First-principles data

When Pb2SnSeTe2 (P-3m1) is calculated with DFT (LDA), the heat of formation is -0.37 eV/atom.

When the (11-20) surface of YSeH (P-6m2) (9.5 Å film) is calculated with PW91, the theoretical Eg (direct) is 1.760 eV.

When a LiMg2Pt(110) slab (Fm-3m) (6.8 Å thin film) is calculated with DFT-r2SCAN, the WF is 3.85 eV.

We ran GFN1-xTB (tight binding) on Nb3WS4Se4 (Cm) and found that its density of states N(E) averaged over approximately EF ± 0.4 eV is 0.649 states/eV per atom.

When NiAs2 (Pa-3) is measured, a = 5.77 Å. When pyrite-type NiAs2 is calculated with DFT-PBE, the lattice constant a is 5.796 Å.

When ZnCd3S4 (P-43m) is calculated with DFT-PBEsol, the ΘD (elastic) is 244.7 K.

When a zinc-blende SiGe(110) slab (d_slab = 11.7 Å, hydrogen termination) is calculated with DFT-PBE, the EA is 3.49 eV.

When a neutral C vacancy (next to 3 Si and 1 Ti) in TiSiC2 (P63mc) (32-atom cell) is calculated with DFT-PBEsol (remark: doubtful: the moment doesn't fit the electron count, so bands are partly filled on this k-mesh), the total spin moment per cell is 0.623 Bohr magnetons and the largest on-site spin moment is 0.114 Bohr magnetons.

We ran DFT-r2SCAN on the (10-10) surface of Mg2CdO3 (P-3m1) (5.4 Å film) and found that its EA is 2.36 eV.

We ran DFT-r2SCAN on a NaCoOTe(11-20) slab (R3m) (6.5 Å thin film) (remark: doubtful: the cells may differ in a second way, such as a distortion that only some of them made, so their differences needn't come from the stated change) and found that its magnetic moment per atom is 0.73 Bohr magnetons per atom.

When a L10 NiFe(101) slab (16.5 Å thin film) is calculated with DFT-r2SCAN (remark: doubtful: it includes the strain energy of another functional's geometry), the surface energy σ is 2.32 J m⁻².

We ran DFT-PBEsol on Mg3Bi (Pm-3m) and found that its V/N is 23.7 Å³ per atom.